DFT (r2SCAN) predicts that SnNb₂CGe₂ (I4̄m2) has a theoretical density of 6.241 g/cc, a mean nearest-neighbour distance of 2.361 Å, a unit-cell edge length a of 3.390 Å, a length of lattice vector c of 21.39 Å and a mean bond length between the Nb site and its 2 nearest neighbours of 2.025 Å. PBE+D3(BJ) predicts that Mo₄S₃ (R3̄m) has an atomic volume of 15.2 Å³/atom. DFT (PBE) predicts that RuIr (P4/mmm) (on the lattice of NbIr) has a density of states N(E) averaged over approximately EF ± 0.2 eV of 1.209 states/eV per atom and a mean magnitude of the group velocity on the Fermi surface of 5.534 10⁵ m/s. DFT (PBE) predicts that a 2D sheet of SnBiSbSe₄ has a lowest q = 0 optical phonon frequency ν_opt (minus sign if imaginary) of 29.61 cm⁻¹. DFT (LDA) gives Al₃GaO₆ (R3) a hole effective mass (harmonic mean over directions) of 1.717 m0. Measurements on C (Fd-3m) find a smallest direct gap of 7.06 eV (extrapolated to 0 K, by spectroscopic ellipsometry, on type IIa diamond, or 7.14 eV by another analysis of the spectra). PBEsol+SOC gives C (Fd-3m) a computed minimum direct band gap of 5.550 eV. DFT (LDA) predicts that ZnSnO3 (R32) (-1.2% biaxial strain in the (0001) plane) has a CBM effective mass of 0.16 m0. DFT (r2SCAN) predicts that Zr₁₁VO₂₄ (Pmm2) (+3% equibiaxial strain in (001)) has a highest spin moment of any atom of 0.764 μ_B. PBE+U gives AgNi₂BiO₄ (C2/m) a unit-cell edge length a of 10.10 Å, a b-axis lattice constant of 10.11 Å, a length of lattice vector c of 4.897 Å and a β (conventional cell) of 98.60 deg. DFT (PBE) gives SrCaTiO₄ (I4mm) ((001) in-plane biaxial strain of -3%, no out-of-plane cell relaxation) a computed minimum direct band gap of 2.289 eV. DFT (PBE) gives Zn₂STe (R3m) (+2.25% [0001] uniaxial strain) a lowest q = 0 optical phonon frequency ν_opt (minus sign if imaginary) of 55.12 cm⁻¹. LDA (VWN) predicts that TiVGe₂ (Pmmm) (under 1.5 GPa pressure) has a density of states N(E) averaged over approximately EF ± 0.2 eV of 0.724 states/eV per atom. DFT (PBEsol) gives TaSi7C4Ge4 (P3m1) a density of states N(E) averaged over approximately EF ± 0.4 eV of 0.304 states/eV per atom. DFT (r2SCAN) predicts that CaSbO3 (Pm-3m) has a ΔHf of -1.93 eV per atom. DFT (LDA) predicts that LiCaGa (P6̄m2) (-2.4% equibiaxial strain in (0001)) (remark: doubtful) has a density of states N(E) averaged over approximately EF ± 0.2 eV of 0.948 states/eV per atom. As measured, unstrained TaAl3 (I4/mmm) has a volume of 15.75 Å³/atom (293 K, diffraction). DFT (PBE) gives D022 tantalum trialuminide (-2% [001] uniaxial strain) an atomic volume of 15.8 Å³/atom.